We ran DFT (PBEsol) on HfZrP2S2 (Imm2) and found that its bulk modulus is 128 GPa. We ran optB88-vdW on Ti4Si3Pt (Cmmm, No. 65) and found that its density of states within about 0.2 eV of the Fermi level is 0.642 states/eV per atom. We ran vdW-DF3-opt1 on Ir4Se3SF4 (R3m) and found that its volume is 16.8 Å³/atom. When CaAg5Ga (I-4m2, No. 119) is calculated with PET-OMAD-S (machine-learned potential), the elastic constant C44 is 18.37 GPa, the Poisson's ratio (Hill average) is 0.365, the longitudinal speed of sound in a polycrystal is 3.686 km/s, the transverse speed of sound in a polycrystal is 1.699 km/s and the elastic Debye temperature is 215.7 K. When Li2BaTiO4 (I-42m, No. 121) (uniaxial ε_[001] = +1.5%, ε⊥ = 0) is calculated with r2SCAN meta-GGA, the lowest optical phonon at the zone centre (negative if imaginary) is 138.4 cm⁻¹, the mean electronic relative permittivity is 3.466, the long-wavelength refractive index (mean over directions) is 1.862 and the birefringence (extraordinary less ordinary index) is 0.028. We ran DFT (PBEsol) on Ga2TaAsO8 (Cmmm, No. 65) ((010) biaxial strain, ε = -1.2%) (remark: without LO-TO splitting) and found that its top optical phonon is 895 cm-1. Measurements on TiGe (orthorhombic, Pmm2) find a density of 5.86 g/cm³. When TiGe (P21/m, No. 11) is calculated with r2SCAN meta-GGA, the lattice constant a is 3.619 Å, the lattice constant b is 3.691 Å, the lattice constant c is 5.114 Å, the density is 6.263 g/cm³, the mean distance to the nearest neighbour is 2.560 Å and the mean distance from Ge to its 9 nearest neighbours is 2.658 Å. When Mn4ZnSSeTe3 (Cm, No. 8) is calculated with MACE-MPA-0 (machine-learned potential) (remark: not the ground state), the bulk modulus is 42 GPa. We ran LAK on Lu3Zr2N4 (P-3m1, No. 164) and found that its volume is 14.8 Å³/atom. We ran HSE06 hybrid DFT on Au2Ga2GeO6 (C2/m, No. 12) (at 9 gigapascals) and found that its calculated band gap is 1.52 eV. When In2C3N6 (R-3c) is calculated with rev-vdW-DF2, the volume is 14.5 Å³/atom. Experimentally, NiCu2Sn (alloy, Fm-3m) has a formation enthalpy of -56.39 kJ/mol, or -0.1461 eV/atom (298 K, tin solution drop calorimetry). When NiCu2Sn (P4/mmm, No. 123) is calculated with DFT (PBEsol), the energy of formation is -0.07 eV/atom.